DFT results

Ga₂AlN₃ in Imm2, #44 | PBEsol | low-frequency dielectric constant: 9.7
SrSnO₃ in Pm3̄m, #221, at the lattice parameters of BaSnO₃ | PBE | polycrystalline shear modulus in the Voigt-Reuss-Hill approximation: 76.40 GPa | E_VRH: 187.2 GPa | C11: 220.4 GPa | C12: 59.92 GPa | C44: 73.94 GPa
CrN in I4/mmm, #139, -0.5% isotropic strain within the (001) plane | LDA | largest atomic spin magnetic moment: 1.995 μ_B; vs experiment: unstrained CrN (NaCl type): ordered moment 2.4 μB (for Cr, low temperature, neutron diffraction)
SrZnSeTe in R3m, #160 | PBEsol | harmonic average of the effective mass of holes over crystal directions: 0.447 mₑ
TiBrCl in Imma | PBE | magnetic moment per atom: 0.67 Bohr magnetons per atom
Y₂Ti₂O₅S₂ in I4/mmm, #139, P = 4 GPa | HSE06 | theoretical bandgap: 1.95 eV; vs experiment: Y2Ti2O5S2 (Ruddlesden-Popper type layered perovskite, tetragonal, I4/mmm) at ambient pressure: band gap 1.9 eV (powder, UV-vis diffuse reflectance spectroscopy)
SrMgF₄ in P4/mmm, #123 | PBEsol | ρ_calc: 4.012 g/cm^3 | average nearest-neighbour interatomic distance: 2.271 angstrom | unit cell dimension a: 3.755 angstrom | unit-cell parameter c: 5.517 angstrom | average distance from the Mg site to its 8 nearest neighbors: 2.240 angstrom; vs experiment: SrMgF4 (Cmcm): density 3.9 g/cm³ (X-ray density, X-ray powder diffraction)
rock-salt AlAs | PBEsol | volume per atom: 18.1 Å³/atom; vs experiment: AlAs (F-43m): volume 22.67 Å³/atom (diffraction)